compound; space group; system; experimental value; functional; remark; result
cubic PdGa₂F₆; Fm3̄m; -; -; LDA; -; bulk modulus 38 GPa
tetragonal CaHg₂Zn₂Se₅; I4̄m2; -; -; rVV10; -; theoretical band gap 0.18 eV
rhombohedral CsSbCl₆; R3̄; +1.2% biaxial strain parallel to (0001); -; RS-DDH; -; theoretical smallest direct gap 4.912 eV
tetragonal TiRuCoP₂; I4̄m2; -; -; r²SCAN+rVV10; -; volume 12.9 Å³ per atom
zinc-blende GaN; -; -; GaN (P63mc): volume = 11.52 Å³/atom (diffraction); PET-MAD-S 1.6 (machine-learned potential); -; volume 11.4 Å³ per atom
orthorhombic ordered Cs₀.₅Rb₀.₅AuO₂; Amm2; -; -; r²SCAN+D3(BJ)-ATM; -; volume 22.7 Å³ per atom
tetragonal Cd₅OSe₄; I4̄m2; -; -; PBEsol; doubtful: the gap is so narrow that the bands may be inverted; electron effective mass 0.03 electron masses
cubic HfPtNiCu; F4̄3m; -; -; PBEsol; -; "density of states within about 0.2 eV of the Fermi level 0.589 states/eV per atom; mean Fermi velocity 5.187 10⁵ m/s"
tetragonal Sc₆AgAuIn₄; I4/mmm; -; -; r2SCAN; doubtful: the k-mesh, or the interpolation on it, may be too coarse; "lattice constant a 4.756 Å; lattice constant c 22.78 Å"
monoclinic Rb₂ThSnS₄; P2/m; -; -; PBEsol; -; "shear modulus (Hill average) 22.30 GPa; Young's modulus (Hill average) 56.51 GPa; Poisson's ratio (Hill average) 0.267; longitudinal speed of sound in a polycrystal 3.868 km/s; transverse speed of sound in a polycrystal 2.181 km/s"
rhombohedral LiAgTaNbO₆; R3; -; -; LDA; -; "shear modulus (Hill average) 65.99 GPa; Young's modulus (Hill average) 173.0 GPa; elastic constant C11 240.1 GPa; elastic constant C12 95.76 GPa; elastic constant C13 111.5 GPa; elastic constant C33 255.0 GPa"
Ta3Cr; P4/mmm; -2% biaxial strain in the (100) plane; -; HSE06; -; theoretical band gap 0.00 eV
NaHf2N3; P-3m1; -; -; HSE06; -; theoretical band gap 2.95 eV
hexagonal LaSH; P6̄m2; -; -; PBEsol; -; elastic Debye temperature 402.8 K
ramsdellite-type TiO₂; -; -1.2% biaxial strain parallel to (100); unstrained TiO2 (anatase, I41/amd): band gap = 3.2 eV; DD-RSH-CAM; -; theoretical band gap 5.26 eV
SnCd4Se5; I-4; -; -; PET-OMAD-S (machine-learned potential); -; formation energy -0.46 eV per atom
tetragonal Ca₄BiTe₂I; I4/mmm; -; -; HSE06; -; "theoretical smallest direct gap 1.760 eV; hole mass (harmonic mean over directions) 0.438 m_e"
rhombohedral CdCo₃O₄; R3̄m; -; -; PBEsol; not the ground state; bulk modulus 175 GPa
orthorhombic Y₂HfIn₂; Immm; -; -; SevenNet-l3i5 (machine-learned potential); doubtful: it relaxed to a cell whose proportions differ from the given one's by over 8%; "shear modulus (Hill average) 21.03 GPa; Young's modulus (Hill average) 57.09 GPa; Poisson's ratio (Hill average) 0.357; longitudinal speed of sound in a polycrystal 3.621 km/s; transverse speed of sound in a polycrystal 1.706 km/s; elastic Debye temperature 190.7 K"
monoclinic Ti₇MnGe₄; C2/m; -; -; r2SCAN; -; lowest optical phonon at the zone centre (negative if imaginary) 33.40 cm⁻¹
tetragonal BaCa₂Ag; P4/mmm; -; -; vdW-DF-cx; -; "density of states within about 0.2 eV of the Fermi level 1.092 states/eV per atom; mean Fermi velocity 2.843 10⁵ m/s"
monoclinic Sn₂TiSe₄Te₂; C2/m; pressurized to 3 GPa; -; r²SCAN+D3(BJ); -; density of states within about 0.2 eV of the Fermi level 0.322 states/eV per atom
triclinic Po₃SeS₅; P1; -; -; r²SCAN+D3(BJ); doubtful; electron effective mass 0.34 electron masses
rhombohedral KMg₄Bi₃; R3̄m; -; -; LDA; -; "elastic constant C44 17.63 GPa; Poisson's ratio (Hill average) 0.253; longitudinal speed of sound in a polycrystal 3.137 km/s; transverse speed of sound in a polycrystal 1.805 km/s; elastic Debye temperature 190.7 K"